Simulation summary

We ran DD-PBE0 on RbBiSTe (No. 160) (lattice parameters set to CsBiSTe values) and found that its theoretical min. direct gap is 1.977 eV.

We ran hybrid DFT (HSE06) on the cesium palladium bromide CsPdBr3 (No. 12) (under biaxial strain of +1.5% in the (100) plane) and found that its theoretical min. direct gap is 2.605 eV.

We ran hybrid DFT (HSE06) on Ca4SiGe (No. 166) and found that its theoretical min. direct gap is 1.047 eV.

When Ir4Sb4Se3S (No. 146) is calculated with DFT (r2SCAN), the theoretical min. direct gap is 1.705 eV.

We ran DSH+SOC on BaSrSn2N4 (I-4) (-1% uniaxial strain along [110]) and found that its theoretical min. direct gap is 2.707 eV.

When the magnesium cadmium selenide Mg2Cd3Se5 (No. 166) is calculated with hybrid DFT (HSE06), the theoretical min. direct gap is 1.267 eV.

When Sb4AlN5 (R3m) is calculated with hybrid DFT (HSE06), the theoretical min. direct gap is 0.580 eV.

We ran r2SCAN0 on CuGa3Sb2Se2 (P-4m2) and found that its theoretical min. direct gap is 1.225 eV.

We ran DSH on CaCd2P2 (P-3m1) and found that its theoretical min. direct gap is 1.486 eV. In the lab, CaCd2P2 (P-3m1) shows a band gap of 1.58 eV (powder, photoluminescence).

When Mg4HgSSe4 (R3m) is calculated with hybrid DFT (HSE06), the theoretical min. direct gap is 1.706 eV.

When Ga2S2Te (I41md) (+0.75% biaxial strain in the (110) plane) is calculated with hybrid DFT (HSE06), the theoretical min. direct gap is 3.085 eV.

We ran DFT (r2SCAN) on the magnesium silver titanium selenide MgAg2TiSe4 (No. 82) and found that its theoretical min. direct gap is 1.691 eV.

We ran HISS on famatinite-type Cu3AsSe4 (remark: doubtful) and found that its theoretical min. direct gap is 0.984 eV. Measurements on it find a band gap of 0.88 eV (298 K).

We ran hybrid DFT (HSE06) on the yttrium niobium oxide YNbO4 (No. 13) (7.5 GPa) and found that its theoretical min. direct gap is 5.373 eV. Experimentally, YNbO4 (C2/c) at ambient pressure has an optical gap of 4.1 eV (absorbance spectrum).

When Hf2GeS4Se2 (No. 8) (uniaxially strained by -1% along [010]) is calculated with vdW-DF, the theoretical min. direct gap is 0.482 eV.

We ran HISS+SOC on GeSb2Se4 (R-3m) (at 1.5 GPa) and found that its theoretical min. direct gap is 0.238 eV.